First-principles data

| Crystal | Space group | Case | Method | Calculated smallest direct gap [eV] | observed |
|---|---|---|---|---|---|
| β-NaBH4 | P42/nmc | (001) face, film thickness 8.7 Å | HSE06 hybrid DFT | 6.907 | - |
| S2 Si1 | - | (110)-cut slab, thickness t ≈ 14 Å | HSE06 hybrid DFT | 3.577 | - |
| Bi1 Sb1 Se1 Te2 | C2/m | two-dimensional structure, 1L | HSE06@PBE | 1.408 | - |
| Cl2 Pb1 | Fm-3m | (110) face, film thickness 12.2 Å | HSE06 hybrid DFT | 4.374 | Cl2 Pb1 (Pnma): band gap 4.86 eV (probably a direct gap, at an unstated temperature, from optical spectra, on microcrystals embedded in NaCl) |
| Ga1 In1 O3 | - | (100)-cut slab, roughly 13 angstroms thick, using the ordered phase's crystallographic axes | HSE06@PBE | 3.406 | - |
| O2 Zr1 | - | (001)-cut slab, thickness of about 8 Å, with substitution of the outermost O by S | HSE06 hybrid DFT | 2.745 | - |
| Cd3ZnSSe3 | Cm | - | HSE06@PBE | 1.573 | - |
| Bi1 S3 Sb1 | R3m | two-dimensional structure, 1L | HSE06@PBE | 1.697 | - |